Simulation summary

Formula; Symmetry; System; Functional; Remark; Result; experimental value
LaSi2; P6/mmm; -; r²SCAN; -; E_form -0.67 eV atom⁻¹; LaSi2 (I41/amd): formation enthalpy = -44.4 kcal/mol (298 K)
γ-Na2BeF4; Pnma; gap: G0W0; the Bethe-Salpeter equation (on r²SCAN's bands, from G0W0's gap); -; calculated optical gap (first bright exciton, based on the G₀W₀ band gap) 10.61 eV; -
LaAuTe2; P212121; temperature: 300; Boltzmann equation in PET-MAD, on a structure that the potential relaxed and DFT didn't; -; average phonon linewidth as a percentage of frequency at room temperature from a BTE calculation with a machine learning potential (MLP) 20.2 %; -
Lu2ZnS4; Fd-3m; -; a calculation of effective masses (r²SCAN on HSE06's structure, without spin-orbit coupling); -; "lowest hole effective mass in any crystal direction 0.89 m₀; m_h* along the heaviest direction 0.89 m₀; energy separation between the highest and second-highest valence bands at the VBM k-point 0.00 eV; minimum CB to CB+1 separation ΔE_min around the CBM 1.41 eV; minimum splitting between the top two valence bands near the VBM 0.00 eV; larger of the average electron and hole effective masses in r2SCAN 0.89 m₀"; -
Li4IrPdPt2; P-6m2; -; r²SCAN+rVV10; -; net spin moment 0.00 μ_B/atom; -
InTaSe2; R-3m; -; GGA-PBE; -; E_form -0.57 eV atom⁻¹; -
boron oxide; R3; -; r²SCAN; -; optical dielectric constant calculated with r2SCAN 2.17; -
MoTc; Pm-3m; -; r²SCAN; -; atomic volume 15.0 Å³ per atom; -
CsZnAs; C2/m; -; r²SCAN+rVV10; -; net spin moment 0.00 μ_B/atom; -
BeCO3·H2O; P1; -; DD-r²SCANH; -; calculated energy band gap 10.47 eV; -
GeICl4; P-1; -; optB86b-vdW; -; atomic volume 32.0 Å³ per atom; -
ReFeP; Pnma; -; r²SCAN+rVV10; -; "photon-energy span of the hyperbolic band 0.00 eV; chroma in the L*a*b* color space 4; L* value 81; colour coordinate a* -1; b* (yellowness/blueness) 4; total solar absorptance of a smooth, flat surface 42 %"; -
KPt2P2; I4/mmm; -; r²SCAN, for the best-conducting or the mean polarisation; -; ħω_p of the lowest plasmon (most conductive polarisation or polarisation average) 14.77 eV; -
cesium auride oxide; P6_3/mmc; -; r²SCAN+rVV10; -; net spin moment 0.00 μ_B/atom; -
Ag5BrF4; R-3m; -; r²SCAN+rVV10; -; atomic volume 14.9 Å³ per atom; -
Cu2ZrSeI4; I4; -; r²SCAN+rVV10; -; ε(0) 17.1; -
PbUO4; R-3m; -; r²SCAN; -; electronic contribution to the dielectric constant 7.15; -
Hg2SbF7; C2/m; -; r²SCAN+D4; -; E_form -2.06 eV atom⁻¹; -
lithium metaborate; Cmc2_1; -; r²SCAN; -; atomic volume 9.5 Å³ per atom; LiBO2 (P21/c): volume = 9.26 Å³/atom (diffraction)
MgAl2; I4/mmm; -; GGA-PBEsol; -; net spin moment 0.00 μ_B/atom; -
PbNbS2; P6_3/mmc; -; r²SCAN; -; E_form -1.05 eV atom⁻¹; -
NaBa2AgO4; I4/mmm; -; r²SCAN+rVV10; -; net spin moment 0.00 μ_B/atom; -
W2MoMn3B4; Amm2; -; r²SCAN; -; E_form -0.42 eV atom⁻¹; -
MgCrMoO4; Imma; -; r²SCAN+U; -; net spin moment 0.00 μ_B/atom; -
NaSr2Sn3; Cmcm; -; r²SCAN+rVV10; -; largest minus smallest principal plasma frequency 2.78 eV; -
Cs2LiGaF6; P-3m1; -; r²SCAN, of the electrons alone, at long wavelengths; -; "n 1.475; linear birefringence 0.006"; -
Rb2PbGeCl6; Pc; -; at 0 K, r²SCAN; -; "largest linear electro-optic coefficient at constant strain 57.45 pm/V; maximum clamped electro-optic figure of merit n³r 369.2 pm/V; maximum clamped electro-optic figure of merit n³r/ε (ε along the field) 21.96 pm/V"; -
WSi2P4; P63/mmc; -; r²SCAN+rVV10; -; E_form -0.30 eV atom⁻¹; -
Li2SrAl; Fm-3m; -; anisotropic Eliashberg theory in PBEsol; -; T_c (aniso. Eliashberg) 3.3 K; -
LaGaSe2; R-3m; -; r²SCAN; without LO-TO splitting; highest optical phonon frequency at Γ 157 1/cm; -
Nb3Re2; P4/mmm; -; r²SCAN; -; atomic volume 16.6 Å³ per atom; -
HgSb2S4; C2/m; -; r²SCAN+D4; -; atomic volume 28.5 Å³ per atom; -